First-principles data

crystal; symmetry; lab value; method; computed energy band gap [eV]
tin monosulfide; P6_3mc, No. 186; SnS (Pnma): band gap 1.01 eV (powder, diffuse reflectance spectroscopy); hybrid DFT (HSE06); 0.8